Calculated properties

compound & space group & system & experiment & functional & remark & result \\
\hline
Ca3Ag3As2P & P-62m & - & - & GGA-PBEsol & - & volume 20.1 Å³/atom \\
hexagonal magnesium palladium oxide Mg$_2$Pd$_3$O$_8$ & No. 186 & - & - & MACE-MPA-0 (machine-learned potential) & - & formation energy -1.24 eV/atom \\
rhombohedral lanthanum lutetium aluminum oxide LaLuAl$_2$O$_6$ & No. 146 & - & - & rSCAN & doubtful: it includes the strain energy of another functional's geometry & formation energy -3.55 eV/atom \\
Al4P3As & R3m & (11-20) surface, 3.9 Å film & - & PBE+D3(BJ) & - & theoretical band gap 2.19 eV \\
(001)-oriented rock-salt NaF surface & No. 225 & 13.9-Å-thick slab & - & SCAN & doubtful: it includes the strain energy of another functional's geometry & surface energy 0.40 J/m2 \\
moissanite-6H (SiC) & - & neutral carbon vacancy (site 2 of 3), periodic cell with 48 atoms & - & GGA-PBEsol & - & mean outward shift of the defect site's first shell of neighbours 0.006 Å; largest shift of a host atom 0.097 Å \\
tetragonal tin zinc oxide Sn$_3$ZnO$_4$ & No. 107 & 2D sheet, 2L & - & DFT-LDA & doubtful & electron affinity 3.71 eV \\
orthorhombic lithium tantalum oxide LiTaO$_3$ & No. 63 & - & - & GGA-PBE & - & lattice constant a 6.671 Å; lattice constant b 7.613 Å; lattice constant c 5.680 Å \\
InGaAlN3 & Cm & neutral Al vacancy (site 1 of 2), 24-atom cell & - & GGA-PBE & - & net spin moment of the cell 3 μB; largest spin moment on one atom 0.605 μB \\
(001)-oriented rutile-type PdF$_2$ surface & - & 3.5-Å-thick slab & - & GGA-PBE & - & surface energy 0.54 J/m2 \\
monoclinic TiWNi$_4$ intermetallic & No. 12 & (100) surface plane, 11.6-Å-thick slab & - & revPBE & - & density of states within about 0.2 eV of the Fermi level 0.914 states/eV per atom \\
(10$\bar{1}$1)-oriented PbSb2O6-type SrSb$_2$O$_6$ surface & - & 7.0-Å-thick slab & bulk SrSb2O6 (P-31m): band gap 5.0 eV (powder, optical) & HSE06@PBE & - & theoretical band gap 3.98 eV \\
monoclinic Cs$_4$As$_3$Cl$_3$ & No. 8 & - & - & r2SCAN meta-GGA & - & formation energy -1.26 eV/atom \\
Na$_2$SO$_4$-V & - & - & volume 12.67 Å³/atom (diffraction) & GGA-PBEsol & - & volume 12.6 Å³/atom \\
rhombohedral GeTe & - & neutral germanium vacancy, periodic cell with 32 atoms & undoped GeTe (R3m): optical gap 0.5 eV & GGA-PBEsol & - & theoretical widest gap near the Fermi level 0.395 eV; theoretical gap between filled and empty levels 0.000 eV \\
monoclinic Ta$_2$O$_2$F$_3$ & No. 15 & neutral tantalum vacancy, 28-site supercell, all Δμ = 0 relative to the elemental phases & - & GGA-PBE & - & formation energy -0.08 eV \\
trigonal magnesium zinc oxide MgZn$_2$O$_3$ & No. 156 & substitutional gallium on the zinc site (site 3 of 4), 1 of 12 replaced & - & PET-OMat-S (machine-learned potential) & - & substitution energy -0.09 eV \\
tetragonal lead ruthenium oxide PbRuO$_3$ & No. 140 & - & - & GGA-PBEsol & - & density of states within about 0.4 eV of the Fermi level 0.620 states/eV per atom; spin polarisation near the Fermi level -22.81 %; largest spin moment on one atom 0.694 μB \\
hexagonal Ge$_2$Bi$_2$Te$_5$ & No. 164 & neutral germanium self-interstitial, periodic cell with 36 atoms & - & HSE06 hybrid DFT & doubtful & net spin moment of the cell 0.499 μB; largest spin moment on one atom 0.045 μB \\
cubic ZrNi$_4$Zn intermetallic & No. 216 & neutral zirconium vacancy, 24-site supercell, all Δμ = 0 relative to the elemental phases & - & PET-MAD-S 1.6 (machine-learned potential) & - & formation energy 4.57 eV \\
(010)-oriented orthorhombic rubidium thallium telluride RbTlTe surface & No. 62 & 5.1-Å-thick slab & - & HSE06@PBE & - & electron affinity 1.22 eV \\
orthorhombic ruthenium boride RuB$_2$ & No. 59 & substitutional cobalt on the ruthenium site, 1 of 8 replaced & - & SevenNet-0 (machine-learned potential) & - & substitution energy 0.16 eV \\
monoclinic Fe$_4$Co intermetallic & No. 15 & (001) surface plane, 6.6-Å-thick slab & - & revPBE & doubtful & work function 4.04 eV \\
tetragonal LaNi$_2$B$_2$C & No. 139 & - & - & GGA-PBE & - & formation energy -0.47 eV/atom \\